Calculated properties

AlCl3 (C2/m, #12), atomically thin sheet, 3 layers thick; PBE+D3(BJ); ionization energy 7.78 eV
HfZrCN (Pmn21, #31), neutral C self-interstitial, supercell size: 32 atoms; DFT-PBE; largest shift of a host atom 0.349 Å
Ba2SrSn3O9 (P-3m1); rigid-ion Morse (force field); shear modulus (Hill average) 91.87 GPa; Young's modulus (Hill average) 229.9 GPa; elastic constant C11 278.8 GPa; elastic constant C12 93.20 GPa; elastic constant C13 91.13 GPa; elastic constant C33 279.2 GPa
Zr2InC MAX phase; DFT-PBEsol; lattice constant a 3.330 Å; lattice constant c 14.93 Å; density 7.165 g/cm³; mean distance to the nearest neighbour 2.500 Å; shortest distance between two atoms 2.282 Å; vs lab value: a = 3.349 Å (powder, X-ray diffraction), density = 7.1 g/cm³ (theoretical density from lattice parameters)
In5NP3As(010) surface (Imm2, #44), 6.1 Å thick; DFT-r2SCAN; surface energy 0.77 J/m²
ordered CdSe0.25Te0.75 (P3m1, #156), neutral Se vacancy, supercell size: 32 atoms; PBE0@PBE; theoretical widest gap near the Fermi level 1.830 eV; theoretical gap between filled and empty levels 1.830 eV
HgTe, (110) film, about 7 Å thick, with Se for the outermost Te; DFT-PBE; theoretical band gap 0.48 eV
ordered Mg0.5Zn0.5O (P-6m2, #187); PBEsol+U; theoretical widest gap near the Fermi level 1.584 eV; theoretical gap between filled and empty levels 1.584 eV; vs lab value: Mg0.5Zn0.5O (alloy): band gap = 4.5 eV (film)
Ti2N2ClBr (Pmm2, #25), atomically thin sheet, 3 layers thick; r2SCAN+rVV10 (remark: doubtful); ionization energy 5.73 eV
anatase-type ZrO2(001) surface, 5.4 Å thick; DFT (LDA); theoretical smallest direct gap 3.516 eV; vs lab value: bulk ZrO2 (monoclinic, P21/c): smallest direct gap = 5.3 eV (electron energy loss spectroscopy)
hexagonal ZnTe (P63mc, #186), neutral Zn self-interstitial, supercell size: 36 atoms; PBE+D3; theoretical gap between filled and empty levels 0.198 eV
TlPbI3 (Cmcm), Se substituting for I (site 1 of 2), 8.33% Se; DFT-PBE; theoretical widest gap near the Fermi level 2.007 eV; theoretical gap between filled and empty levels 0.000 eV; vs lab value: undoped TlPbI3 (Cmcm): band gap = 2.25 eV (single crystal)